How well do first-principles methods describe Ca3AsBr3 (Pm-3m)?

Lattice constant a. Calculations give 5.862 Å with PBEsol and 5.928 Å with r2SCAN. Experiment gives 5.91 Å.